Calculated properties

Experiment gives GaSb (F-43m) a bulk modulus of 57.92 GPa. When cubic GaSb is calculated with HSE, the K_0 is 53 GPa.
Experiment gives ZnKF3 (Pm-3m) a bulk modulus of 79.97 GPa (cubic perovskite, 295 K, adiabatic, from single-crystal elastic constants, ultrasonic pulse). We ran PET-MAD, Reuss's bound at 300 K, on a structure that the potential relaxed and DFT didn't on perovskite ZnKF3 (Pm-3m, #221) and found that its K_0 is 78 GPa.
Experimentally, LiI (Fm-3m) has a bulk modulus of 17.1 GPa (rocksalt, 293 K). We ran rVV10 on LiI (Fm-3m, #225) and found that its K_0 is 23 GPa.
Experimentally, V (Im-3m) has a bulk modulus of 161.9 GPa (isothermal). When V (Im-3m) is calculated with HSE06+D3, the K_0 is 205 GPa.
Experiment gives AgLa (Pm-3m) a bulk modulus of 48.9 GPa (270 K, from measured elastic constants). When CsCl-type AgLa is calculated with vdW-DF-cx, the K_0 is 59 GPa.
In the lab, Hf (P63/mmc) shows a bulk modulus of 110 GPa (hexagonal). When alpha-Hf is calculated with HSE06+D3, the K_0 is 118 GPa.
Experiment gives MoBaO4 (I41/a) a bulk modulus of 56 GPa (scheelite, high-pressure synchrotron powder X-ray diffraction). We ran GGA-PBE on tetragonal MoBaO4 and found that its K_0 is 55 GPa.
In the lab, ZrO2 (P21/c) shows a bulk modulus of 159 GPa (powder, 298 K, synchrotron X-ray diffraction under hydrostatic pressure). We ran HSE06+D3, Reuss's bound, as under hydrostatic pressure on monoclinic ZrO2 (P21/c, #14) and found that its K_0 is 149 GPa.